{"compound": "InGa₃N₃Sb", "space_group": "Cm", "system": "-1.2% biaxial strain in the (001) plane", "method": "SevenNet-l3i5 (machine-learned potential)", "atomic volume [Å³/atom]": 18.9}
{"compound": "Mn₄Al₃", "space_group": "I4/mmm", "method": "DFT (PBEsol)", "atomic volume [Å³/atom]": 11.7}
{"compound": "titanium monoboride (TiB)", "space_group": "I4₁/amd", "method": "optPBE-vdW", "atomic volume [Å³/atom]": 10.7, "measured": "TiB (Pnma): volume = 10.67 Å³/atom (diffraction)"}
{"compound": "tetragonal bismuth oxybromide", "space_group": "P4/nmm", "method": "r2SCAN+rVV10", "atomic volume [Å³/atom]": 20.9, "measured": "volume = 20.64 Å³/atom (diffraction)"}
{"compound": "copper selenophosphate (Cu₃PSe₄)", "space_group": "Pmn2₁", "system": "-3% biaxial strain in the (001) plane", "method": "DFT (PBEsol)", "atomic volume [Å³/atom]": 19.3, "measured": "unstrained Cu3PSe4 (Pmn21): volume = 20.39 Å³/atom (diffraction)"}
{"compound": "PdAuIn", "space_group": "I4mm", "method": "r2SCAN-L", "atomic volume [Å³/atom]": 18.1}
{"compound": "Mn3Co4Si", "space_group": "I4/mmm", "method": "PET-OMat-S (machine-learned potential)", "atomic volume [Å³/atom]": 11.4}
{"compound": "Ag3BrI2", "space_group": "Imm2", "method": "DFT-LDA", "atomic volume [Å³/atom]": 31.1}
{"compound": "Sr₂BiSbO₆", "space_group": "R-3", "system": "at 12 GPa", "method": "HSE06 hybrid DFT", "atomic volume [Å³/atom]": 13.7}
{"compound": "Fe₂PtAl₃", "space_group": "P4/mmm", "method": "DFT (PBEsol)", "atomic volume [Å³/atom]": 12.3}
{"compound": "CsFeF6", "space_group": "R-3", "method": "MS1", "atomic volume [Å³/atom]": 17.9}
{"compound": "stannite CZTS", "method": "r2SCAN meta-GGA", "atomic volume [Å³/atom]": 19.8, "measured": "Cu2ZnSnS4 (I-4): volume = 20.02 Å³/atom (293 K, diffraction)"}
{"compound": "ReSnTeS2Se", "space_group": "Cm", "system": "-3% biaxial strain in the (010) plane", "method": "PET-OMAD-S (machine-learned potential)", "atomic volume [Å³/atom]": 22.5}
{"compound": "TiIrRhIn", "space_group": "I-4m2", "method": "HSE06 hybrid DFT", "atomic volume [Å³/atom]": 15.4}
{"compound": "AgAu₂Pb", "space_group": "Cmc2₁", "method": "r2SCAN meta-GGA", "remark": "doubtful: it relaxed to a cell whose proportions differ from the given one's by over 8%", "atomic volume [Å³/atom]": 21.3}
{"compound": "C₂₃H₁₁F₅Te₂S₂", "space_group": "P-1", "method": "BEEF-vdW", "atomic volume [Å³/atom]": 13.6}
{"compound": "CBr2Se4", "space_group": "Pna21", "method": "r2SCAN+D3(BJ)", "atomic volume [Å³/atom]": 27.0, "measured": "volume = 26.82 Å³/atom (diffraction)"}
{"compound": "CsS₃Br", "space_group": "R3m", "method": "DFT (PBEsol)", "atomic volume [Å³/atom]": 32.6}
{"compound": "Mg₂Ga₂S₂Se₃", "space_group": "P-3m1", "method": "PBEsol+D3(BJ)", "atomic volume [Å³/atom]": 21.1}
{"compound": "strontium peroxide (SrO₂)", "space_group": "Pa-3", "method": "vdW-DF-C09", "atomic volume [Å³/atom]": 15.7, "measured": "SrO2 (I4/mmm): volume = 13.76 Å³/atom (diffraction)"}
{"compound": "Cu₂Ga₂STe₃", "space_group": "P1", "method": "DFT (PBEsol)", "atomic volume [Å³/atom]": 24.5}
{"compound": "TaWS₅", "space_group": "C2/c", "method": "r2SCAN meta-GGA", "atomic volume [Å³/atom]": 21.5}
{"compound": "sulfur (S)", "space_group": "I4/mmm", "system": "at 1 GPa", "method": "HSE06+D3(BJ)", "atomic volume [Å³/atom]": 20.4, "measured": "S (Fddd) at ambient pressure: volume = 26.15 Å³/atom (293 K, diffraction)"}
{"compound": "Fe₆CdSi", "space_group": "R-3m", "method": "PET-OMat-S (machine-learned potential)", "atomic volume [Å³/atom]": 12.3}